Simulation summary

Calculations on substitutional Pt on the Co site (4-fold site) in FeCo6P4 (P-6m2, No. 187) (1 in 18) with PBEsol (remark: not the ground state) yield a near-Fermi-level density of states (DOS, window half-width ≈ 0.4 eV) of 0.791 states/eV per atom, a near-EF spin polarization of -34.53 %, a total spin magnetic moment of the cell of 6.391 μB and a maximum local spin moment of 2.530 μB. With r²SCAN, we obtain for substitutional Zr on the Yb site (site 1 of 3) in Yb7Au3 (P63mc, No. 186) (1 in 28) a unit-cell edge length a of 10.05 angstrom, a cell length c of 6.413 angstrom, an average distance from the dopant site to its 3 nearest neighbors of 2.836 angstrom and a change in average atomic volume of -1.222 %. With HSE06, we obtain for the LiMoOsAl (110) surface (F-43m, No. 216) (4.3 Å film) (remark: doubtful: it includes the strain energy of another functional's geometry) a specific surface energy of 2.40 J/m². Calculations on the Sc3PtGa5 (10-10) surface (P-62m, No. 189) (17.2 Å film) with r²SCAN yield a near-Fermi-level density of states (DOS, window half-width ≈ 0.2 eV) of 0.392 states/eV per atom. With MVS, we obtain for the Pd5Au (100) surface (C2/m, No. 12) (6.8 Å film) a theoretical VBM–CBM gap of 0.00 eV. Calculations on a neutral Al monovacancy in L12 scandium trialuminide (Pm-3m, No. 221) (32-atom cell, Sc-rich) with rSCAN (remark: doubtful: it includes the strain energy of another functional's geometry) yield an E_f of 0.90 eV. Calculations on VInF3 (C2/m, No. 12) with r²SCAN yield a cell volume per atom of 18.1 Å³/atom. Calculations on substitutional Se on the P site in BaPdCu5P2 (P4/mmm, No. 123) (1 in 8) with r²SCAN yield a unit-cell edge length a of 4.106 angstrom, a cell length c of 8.860 angstrom, an average distance from the dopant site to its 5 nearest neighbors of 2.574 angstrom and a change in average atomic volume of 0.210 %. With HISS, we obtain for Rb2SrSn2Se4 (C2/m, No. 12) a conduction-band effective mass of 0.33 m_0. With r²SCAN, we obtain for Co2Pd3Ni2 (R3m) a near-Fermi-level density of states (DOS, window half-width ≈ 0.2 eV) of 0.963 states/eV per atom, a near-EF spin polarization of -71.20 % and a maximum local spin moment of 2.180 μB. With r²SCAN, we obtain for the CsAuTe (001) surface (Pmma, No. 51) (14.5 Å film) an electron affinity χ of 2.08 eV. With HSE06, we obtain for CaYSn2 (P4/mmm) an elastic constant C33 of 107.3 GPa, an elastic constant C44 of 25.17 GPa and a ν (Hill average) of 0.290. With r²SCAN, we obtain for neutral antisite Nb on the Al sublattice (next to 8 Al and 4 Mo) in TiNbMo2Al12 (I4/mmm, No. 139) (32-atom cell) a near-Fermi-level density of states (DOS, window half-width ≈ 0.4 eV) of 0.346 states/eV per atom. With r²SCAN, we obtain for neutral antisite P on the B sublattice in wurtzite boron phosphide (36-atom cell, B-rich) an E_f of 5.12 eV. With HSE06, we obtain for phi-Mn3Al10 (remark: doubtful: it includes the strain energy of another functional's geometry) a heat of formation of -0.02 eV atom⁻¹. Calculations on Zr4PdAu (P4/mmm, No. 123) with HSE06 yield a near-Fermi-level density of states (DOS, window half-width ≈ 0.4 eV) of 0.484 states/eV per atom. Calculations on Mg substituting for Li in Cs2LiPO4 (Cmc21) (1 in 4) with HSE06 yield an energy of substitution of 1.74 eV. With r²SCAN, we obtain for NiSn2 (Fm-3m) (remark: doubtful: the k-mesh, or the interpolation on it, may be too coarse) a bulk elastic modulus of 92 GPa. Calculations on SnGeS3 (P21/c, No. 14) with rev-vdW-DF2 yield a cell volume per atom of 24.4 Å³/atom. When SnGeS3 (P21/c) is measured, the volume is 24.47 Å³/atom (diffraction). Calculations on substitutional Ga on the In site (site 2 of 3) in In3Al2PSb4 (Cm, No. 8) (1 in 9) with r²SCAN yield a unit-cell edge length a of 14.61 angstrom, a lattice parameter b of 4.399 angstrom, a cell length c of 10.76 angstrom, an average distance from the dopant site to its 4 nearest neighbors of 2.660 angstrom and a change in average atomic volume of -1.317 %. Calculations on Ni substituting for Au in Rb3AuSn4 (Pmmn) (1 in 4) with PBEsol (remark: doubtful) yield a total spin magnetic moment of the cell of 0.115 μB and a maximum local spin moment of 0.062 μB. Calculations on ScAu3O6 (P-1) with HSE06 (remark: doubtful) yield a theoretical widest band gap in the vicinity of the Fermi level of 2.554 eV and a theoretical E_gap (HOMO-LUMO) of 2.554 eV. Calculations on Mg2LaZn2 (I4/mmm) with rMS-RPBEl (remark: doubtful: it includes the strain energy of another functional's geometry) yield a heat of formation of -0.24 eV atom⁻¹. Calculations on V12GeAs3 (Fm-3, No. 202) with PET-OMat-S (machine-learned potential) yield a bulk elastic modulus of 167 GPa. With r²SCAN, we obtain for the (11-20) surface of WMoAl2N4 (P3m1) (6.0 Å film) a theoretical Eg^dir of 0.614 eV. With optPBE-vdW, we obtain for the (110) surface of FePd4 (I4/m) (4.3 Å film) an E_vac − EF of 5.05 eV. Calculations on the (001) surface plane of lithium chloride (LiCl) (P42/mnm, No. 136) (11.8 Å film) with PBEsol yield a theoretical VBM–CBM gap of 5.76 eV. When bulk LiCl (NaCl structure, Fm-3m) is measured, the band gap is 9.5 eV (approximate value). Calculations on neutral antisite Al on the Si sublattice in Mg3Al2Si3O12 (Ia-3d, No. 230) (80-atom cell, from the pure elements) with optB86b-vdW (remark: doubtful: it includes the strain energy of another functional's geometry) yield an E_f of 2.44 eV. Calculations on the CaIrGaAl (11-20) surface (R3m, No. 160) (12.8 Å film) with HSE06 yield a theoretical VBM–CBM gap of 0.00 eV. Calculations on the MgLaCu2 (10-10) surface (P63/mmc, No. 194) (4.0 Å film) with SevenNet-0 (machine-learned potential) yield a specific surface energy of 1.11 J/m². With WC, we obtain for the SiGe (010) surface (Cm, No. 8) (7.9 Å film, hydrogen-capped) an electron affinity χ of 3.29 eV. Calculations on the BaPtAuBi2 (100) surface (P21/m, No. 11) (10.0 Å film) with HSE06 (remark: doubtful: it includes the strain energy of another functional's geometry) yield a specific surface energy of 0.55 J/m².